DFT results

crystal & symmetry & system & functional & remark & result & expt. \\
\hline
GaBP$_{2}$(100) slab & P$\bar{4}$m2 & slab thickness = 12.3 Å & PBE & - & surface energy 0.8 J/m² & - \\
ordered Cd$_{0.75}$Zn$_{0.25}$Se(11$\bar{2}$0) slab & P3m1 & slab thickness = 6.3 Å & PBEsol & - & ionization energy 5.9 eV & - \\
Ge$_{2}$SiC & Cm & gallium at the germanium position (GaGe) (next to 3 C and 1 Ge), 12.5% Ga doping & revPBE+D3(BJ) & - & density of states within about 0.4 eV of the Fermi level 0.136 states/eV per atom & - \\
MgCd3Zn2O6 & P3m1 & - & PBEsol & doubtful & hole mass (harmonic mean over directions) 1.054 m_e & - \\
MgZnW$_{2}$O$_{8}$ & P2 & niobium at the tungsten position (NbW) (site 2 of 2), 1 in every 4 substituted & PBE & - & net spin moment of the cell 0.999 μB; largest spin moment on one atom 0.114 μB & - \\
2H-tungsten(IV) telluride & P6$_{3}$/mmc & - & PBE0@PBE & - & theoretical band gap 1.8 eV & WTe2 (1T' monolayer, Pmn21): band gap = 0.06 eV (monolayer, film, ARPES) \\
ordered Sc$_{0.5}$In$_{0.5}$N & C2/m & - & PBEsol & doubtful: it includes the strain energy of another functional's geometry & formation energy -1.1 eV per atom & - \\
Hg$_{3}$B$_{2}$O$_{6}$ & R$\bar{3}$c & - & GLLB-SC & - & theoretical band gap 4.1 eV & - \\
Sn5Si7 & P1 & neutral Si vacancy (site 5 of 7), 24-atom cell & PBEsol & - & mean outward shift of the defect site's first shell of neighbours -0.298 Å; largest shift of a host atom 0.731 Å & - \\
Mg3SbAs & C2/m & - & PBE & - & hole mass (harmonic mean over directions) 0.154 m_e; shear modulus (Hill average) 18.71 GPa; Young's modulus (Hill average) 49.39 GPa; highest zone-centre vibration of the computed cell 305.5 cm⁻¹; Poisson's ratio (Hill average) 0.320; longitudinal speed of sound in a polycrystal 4.373 km/s & - \\
rhombohedral K$_{2}$Sn$_{2}$O$_{3}$ & - & - & SCAN & - & formation energy -1.6 eV per atom & - \\
AuCu3-type YSn$_{3}$ & - & - & PBEsol & - & density of states within about 0.4 eV of the Fermi level 0.489 states/eV per atom & - \\